DFT results

According to PET-OMat-S (machine-learned potential), Ag1 C4 Cs4 Rh1 in #164 has a B0 of 28 GPa.

At the DFT (r2SCAN) level, Mg1 Na1 Sb1 in #129 (on the lattice of NaMgBi) shows a B0 of 23 GPa.

According to PBE+D3(BJ), ordered In0.5Ga0.5S0.5Se0.5 in #187 has a B0 of 31 GPa.

According to PET-OMat-S (machine-learned potential), ordered Hg0.25Mg0.75S0.5Te0.5 in #156 has a B0 of 40 GPa.

According to SevenNet-0+D3(BJ) (machine-learned potential), ordered In0.25Ga0.75Se in #156 has a B0 of 31 GPa.

According to DFT (LDA), alpha-tin in #227 has a B0 of 46 GPa. In the lab, it shows a bulk modulus of 42.5 GPa (semiconducting form).

According to MACE-MPA-0 (machine-learned potential), Al2 Co1 Cu2 in #44 has a B0 of 123 GPa.

At the SevenNet-l3i5 (machine-learned potential) level, Ge2 Hf1 O8 Si1 in #47 shows a B0 of 221 GPa.

At the MACE-MPA-0 (machine-learned potential) level, S1 Se3 Sn6 Te2 in #156 shows a B0 of 24 GPa.

At the MACE-MPA-0 (machine-learned potential) level, MnNi2Ge in Fm-3m (on the lattice of MnNi2Sb) shows a B0 of 74 GPa.

At the PET-OMAD-S (machine-learned potential) level, Al1 B12 C2 in #166 shows a B0 of 193 GPa.

At the SevenNet-0 (machine-learned potential) level, Cr2 O9 S1 in #65 shows a B0 of 117 GPa.

According to DFT (PBE), Co7 Ge6 Ta4 in #229 has a B0 of 201 GPa.

At the DFT (PBEsol) level, NaPSeTe in R3m shows a B0 of 42 GPa.

At the DFT (PBE) level, Pt in Fm-3m (remark: doubtful) shows a B0 of 246 GPa. Measurements on it find a bulk modulus of 277 GPa (equation of state from compression to 100 GPa).

According to PET-OMAD-S+D3(BJ) (machine-learned potential), Bi1 Sb1 Se3 in #160 has a B0 of 49 GPa.

At the MACE-MPA-0 (machine-learned potential) level, Ga1 In3 N3 Sb1 in #25 shows a B0 of 85 GPa.

At the PET-OMat-S (machine-learned potential) level, ordered Mo0.5W0.5CrN in #99 shows a B0 of 309 GPa.

According to DFT (PBEsol), HfC (hafnium carbide) in #194 has a B0 of 200 GPa. Measurements on HfC (Fm-3m) find a bulk modulus of 241 GPa (298 K).

According to DFT (LDA), Cu (copper) has a B0 of 199 GPa. Experimentally, it has a bulk modulus of 140 GPa (fcc).

At the PET-OMAD-S (machine-learned potential) level, Mo1 O6 Re1 in #99 shows a B0 of 223 GPa.

According to PET-OMAD-S (machine-learned potential), C3 Hf4 N1 in #221 has a B0 of 240 GPa.

According to PET-OMat-S (machine-learned potential), Al3PAsSb in Imm2 has a B0 of 64 GPa.

At the DFT (r2SCAN) level, B20 cobalt monosilicide in #198 shows a B0 of 247 GPa. Experimentally, it has a bulk modulus of 207 GPa.

At the SevenNet-0 (machine-learned potential) level, O8 Pb1 Ru3 in #65 shows a B0 of 182 GPa.

At the DFT (PBEsol) level, cubic strontium titanate in #221 shows a B0 of 186 GPa. As measured, it has a bulk modulus of 176 GPa (tausonite, powder, isothermal, static compression).

At the CHGNet 0.3.0 (machine-learned potential) level, L10 AuCu in #123 shows a B0 of 136 GPa. Experiment gives AuCu (alloy, Fm-3m) a bulk modulus of 163 GPa ((C11+2C12)/3 from measured elastic constants).

According to PET-OMAD-S (machine-learned potential), cubic PbTiO3 in Pm-3m has a B0 of 176 GPa. As measured, PbTiO3 (P4mm) has a bulk modulus of 81.56 GPa.

At the PET-OMat-S (machine-learned potential) level, NaNbO2S in P4/mmm shows a B0 of 129 GPa.

At the PET-OMat-S (machine-learned potential) level, NbRuMo2 in Fm-3m shows a B0 of 223 GPa.

According to DFT (PBEsol), C1 N1 Ta1 Zr1 in #123 has a B0 of 302 GPa.

According to PBE+D3(BJ), B2NP in P-6m2 has a B0 of 92 GPa.